Computed values

[DFT (LDA)] Cu4Al (P213) (remark: doubtful): density of states within about 0.4 eV of the Fermi level = 0.308 states/eV per atom
[DFT-PBEsol] tetragonal BaPbTa2O6 (P4/mmm, #123): density of states within about 0.2 eV of the Fermi level = 0.335 states/eV per atom
[DFT-PBEsol] monoclinic Sr4Au2O (P21/m, #11), fixed Ba4Au2O cell: density of states within about 0.4 eV of the Fermi level = 0.502 states/eV per atom
[DFT-PBEsol] orthorhombic Fe7Ni (Cmmm, #65), biaxial ε∥ = +3.6%, (001) plane: lattice constant a = 2.906 Å, lattice constant b = 4.070 Å, lattice constant c = 15.28 Å, density = 8.264 g/cm³, mean distance to the nearest neighbour = 2.397 Å, shortest distance from Ni to its first shell of neighbours = 2.397 Å
[DFT-r2SCAN] orthorhombic SrCo3B (Imma, #74): volume = 15 Å³/atom
[DFT-PBEsol] Ag3AsS4 (Pmn21): volume = 22 Å³/atom; vs observed: volume 22.33 Å³/atom (diffraction)
[DFT (LDA)] monoclinic Pb2YNbO6 (C2/m, #12), biaxial ε∥ = +0.8%, (001) plane: computed band gap = 2.0 eV
[DFT-r2SCAN] rhombohedral In2Ga5PAs6 (R3m, #160): volume = 24 Å³/atom